Q: What does PET-OMat-S (machine-learned potential) give for monoclinic Y2ScRh3Ni6 [C2/m, No. 12]?
A: The ΔEf is -0.4 eV per atom.

Task: estimate the HISS+SOC result for cubic ZrAu2Ga [Fm-3m, No. 225].
Answer: mean atomic volume 18 Å³ per atom

Q: What does RPA@r²SCAN give for monoclinic MgZnHfO4 [Cm, No. 8]?
A: The ΔEf is -2.9 eV per atom.

Task: estimate the r2SCAN result for tetragonal YGa4N5 [I4/m, No. 87].
Answer: effective mass of electrons 0.27 m_e

Task: estimate the HSE06 result for tetragonal Pb5S4Se [I4/mmm, No. 139].
Answer: calculated direct band gap 0.793 eV and hole eff. mass (directional harmonic avg.) 0.147 m_e

Q: What does MACE-MPA-0 (machine-learned potential) give for tetragonal Rb2MgI2Cl2 [I4/mmm, No. 139]?
A: The K0 is 13 GPa.

Task: estimate the HSE06 result for CaB2ZrS3O3 [P1].
Answer: calculated energy band gap 3.3 eV

Task: estimate the r2SCAN result for Al5C3N [P63mc] (-1% biaxial strain in the (0001) plane).
Answer: mean atomic volume 11 Å³ per atom
As measured, unstrained Al5C3N (P63mc) has a volume of 11.22 Å³/atom (diffraction).

Q: What does PET-OMat-S (machine-learned potential) give for Cd5Sn3Se8 [R-3m] (+1.5% biaxial strain in the (0001) plane)?
A: The mean atomic volume is 26 Å³ per atom.

Task: estimate the r2SCAN result for PtLi2In [P4/mmm] (on the lattice of PtAu2In).
Answer: electrical resistivity at 300 K 16 μΩ cm

Q: What does SOGGA give for tetragonal silver gallium telluride [I-42d, No. 122]?
A: The calculated energy band gap is 0.3 eV.
As measured, it has a band gap of 1.32 eV (chalcopyrite, 298 K, direct).

Q: What does WC give for monoclinic Au2Al2Se3Te [C2, No. 5] (remark: doubtful)?
A: The hole eff. mass (directional harmonic avg.) is 0.381 m_e.